rev-vdW-DF2 predicts that lead dibromide (Cmce) ((001) biaxial strain, ε = +1%) has an average volume per atom of 37 A^3/atom. Experimentally, unstrained PbBr2 (Pnma) has a volume of 30.34 Å³/atom (diffraction).
GGA-PBEsol gives a nanosheet of niobium(IV) telluride an electronic density of states near the Fermi level (within about 0.2 eV) of 1.160 states/eV per atom and a mean 2D Young's modulus of 37.71 N/m.
PBEsol+U predicts that lithium hexafluoromanganate(IV) (P-31c) (+4.5% strain applied along the [0001] axis) has a magnetic moment per atom of 0.3 μ_B/atom.
GGA-PBEsol predicts that Sn3Se2Te (P-3m1) ((0001) biaxial strain, ε = -1.5%) (remark: without LO-TO splitting) has a maximum zone-center phonon frequency (no LO-TO splitting) of 155 1/cm.
PBE+D3(BJ) gives ZnSnO2 (P4mm) (remark: doubtful) an average volume per atom of 17 A^3/atom.
MACE-MPA-0 (machine-learned potential) gives Sn2Sb2O7 (P21/c) an E_form of -1.4 eV atom⁻¹.
GGA-PBEsol predicts that MgGeZn2O4 (Cm) has an E_form of -1.6 eV atom⁻¹.
PET-OMat-S (machine-learned potential) predicts that Re2CsP2 (I4/mmm) has a second-order elastic constant C11 of 62.01 GPa, a second-order elastic constant C12 of 97.42 GPa, a second-order elastic constant C13 of 26.36 GPa, a second-order elastic constant C33 of 59.13 GPa and a second-order elastic constant C44 of 18.48 GPa.